Simulation summary

Compound, Space group, System, Method, Remark, Result, experimental value
AgF6Na2Sc, R3, "neutral Na vacancy (site 2 of 2), 30 atoms per supercell", hybrid DFT (HSE06), -, calculated width of the largest electronic gap close to EF 4.270 eV; calculated electronic gap between occupied and empty levels 0.690 eV; total spin magnetic moment of the cell 1 Bohr magnetons; largest on-site spin moment 0.691 Bohr magnetons, -
ordered CdSn0.5Ge0.5P1.5As0.5, P1, -, DFT-PBEsol, -, average electron effective mass 0.04 m0, -
Ca2AlTaO6, P21/c, "(010) surface, 5.4 Å film", hybrid DFT (HSE06), -, calculated Eg^dir 4.655 eV, -
Hf2SiGe, P4/mmm, -, sX-LDA, -, electronic density of states near the Fermi level (within about 0.4 eV) 0.224 states/eV per atom, -
As2Li9Sb, Immm, -, MACE-MPA-0 (machine-learned potential), -, atomic volume 15.6 Å³ per atom, -
BaS3 (barium trisulfide), Aea2, -, r2SCAN+D4, -, atomic volume 28.1 Å³ per atom, BaS3 (P21212): volume 24.16 Å³/atom (diffraction)
La5RuSe4, I4/m, -, hybrid DFT (HSE06), -, electronic density of states near the Fermi level (within about 0.2 eV) 0.572 states/eV per atom, -
Se5V, Cmcm, "sheet, 2-layer-thick film", MS-B86bl, -, DOS spin polarization near EF 40.88 %; largest on-site spin moment 1.266 Bohr magnetons, -
Cl5FeTl3, Fmmm, "neutral Tl vacancy (14-fold site), 36 atoms per supercell", DFT (LDA), -, total spin magnetic moment of the cell 17 Bohr magnetons; largest on-site spin moment 3.427 Bohr magnetons, -
Al3GeNbO14SiSr3, P3, -, DFT (r2SCAN), -, enthalpy of formation -3.16 eV atom⁻¹, -
HfPt2S3Se3, Cm, -, HSE06+D3, -, atomic volume 21.6 Å³ per atom, -
MgSO4 (magnesium sulphate), Pmn2_1, "neutral O vacancy (site 1 of 3), 24-atom cell, chemical potentials of the pure elements", SevenNet-l3i5 (machine-learned potential), -, defect formation energy 2.59 eV, -
S2Se2TaW, -, "As incorporated on the Se sublattice (next to 1 Ta and 2 W) in a sheet, substituted fraction x = 1/12", hybrid DFT (HSE06), doubtful: it includes the strain energy of another functional's geometry, substitution energy E_sub 1.67 eV, -
Ti2Ru3RhAl2, Pmm2, "neutral Ti-on-Ru antisite (next to 2 Al and 6 Ti), 32-atom cell", r2SCAN+rVV10, -, electronic density of states near the Fermi level (within about 0.4 eV) 0.375 states/eV per atom, -
rhombohedral arsenic(III) telluride, -, "sheet, 3-layer-thick film", PET-MAD-S 1.6+D3(BJ) (machine-learned potential), -, energy of cleavage 0.39 J m⁻², -
Ba2CuN2, I4/mmm, "neutral Cu vacancy, 25 atoms per supercell", DFT (LDA), -, electronic density of states near the Fermi level (within about 0.4 eV) 0.751 states/eV per atom, -
Ca2FeLaO6, R-3, "neutral interstitial H atom, 40-atom cell, chemical potentials of the pure elements", r2SCAN+rVV10, not the ground state, defect formation energy -0.79 eV, -
MnNi3, P6_3/mmc, -, r2SCAN+rVV10, -, atomic volume 11.1 Å³ per atom, MnNi3 (Pm-3m): volume 11.60 Å³/atom (diffraction)
Y2Fe3Al, P63/mmc, "neutral H interstitial, 36-atom cell", DFT-PBEsol, -, largest displacement of a host atom 0.163 Å, -
S3Se7Sn4V, P3m1, "Sb incorporated on the Sn sublattice (site 2 of 4), substituted fraction x = 1/12", HSE06+D3(BJ), "doubtful: the cells may differ in a second way, such as a distortion that only some of them made, so their differences needn't come from the stated change", total spin magnetic moment of the cell 3.148 Bohr magnetons, -
Ag2ZnSnS4, I-42m, "Se substituting for Ag, 1 in 10", hybrid DFT (HSE06), doubtful: the cell isn't fully relaxed, substitution energy E_sub 2.57 eV, -
InNp2Pd2, P4/mbm, "Sn incorporated on the In sublattice, substituted fraction x = 1/6", DFT-PBEsol, not the ground state, electronic density of states near the Fermi level (within about 0.4 eV) 2.897 states/eV per atom; DOS spin polarization near EF 78.85 %; total spin magnetic moment of the cell 46.82 Bohr magnetons; largest on-site spin moment 3.426 Bohr magnetons, -
Cd3Pb4S5Te2, P1, "neutral S vacancy (site 4 of 5), 28 atoms per supercell", DFT-PBEsol, -, average outward displacement of the defect's nearest neighbors -0.165 Å; largest displacement of a host atom 1.229 Å, -
Ti2VFe, P4/mmm, "(110) surface, 4.1 Å film", DFT-PBEsol, -, electronic density of states near the Fermi level (within about 0.2 eV) 1.325 states/eV per atom, -
monoclinic LaTaO4, P21/c, -, DFT (r2SCAN), -, enthalpy of formation -3.57 eV atom⁻¹, -
La3Bi2Te, P-3m1, "(11-20) surface, 9.2 Å film", MACE-MPA-0 (machine-learned potential), -, surface energy γ 0.73 J m⁻², -
HNbS2, -, "P incorporated on the S sublattice in a sheet, substituted fraction x = 1/18", DFT (r2SCAN), -, substitution energy E_sub 2.54 eV, -
Mo3S3Se2Te, P1, "neutral Mo vacancy (next to 2 S, 2 Se and 2 Te), 36 atoms per supercell", rVV10, doubtful: it relaxed to a cell whose proportions differ from the given one's by over 8%, total spin magnetic moment of the cell 1.758 Bohr magnetons; largest on-site spin moment 0.246 Bohr magnetons, -
GaTi3Zn2, P4/mmm, -, SevenNet-l3i5 (machine-learned potential), -, polycrystalline shear modulus in the Voigt-Reuss-Hill approximation 37.56 GPa; polycrystalline Young's modulus (Hill) 102.4 GPa; second-order elastic constant C11 168.8 GPa; second-order elastic constant C12 89.40 GPa; second-order elastic constant C13 115.2 GPa; second-order elastic constant C33 150.7 GPa, -
CuIr, C2/m, "(010) face, 8.0 Å slab", DFT (r2SCAN), -, electronic density of states near the Fermi level (within about 0.2 eV) 0.944 states/eV per atom, -
Ba4Cu3Zn, Pmm2, -, hybrid DFT (HSE06), -, atomic volume 36.4 Å³ per atom, -
ordered Hf0.25Ti1.75N, Imm2, "neutral N vacancy (site 3 of 3), 36 atoms per supercell", DFT-PBEsol, -, electronic density of states near the Fermi level (within about 0.4 eV) 0.573 states/eV per atom, -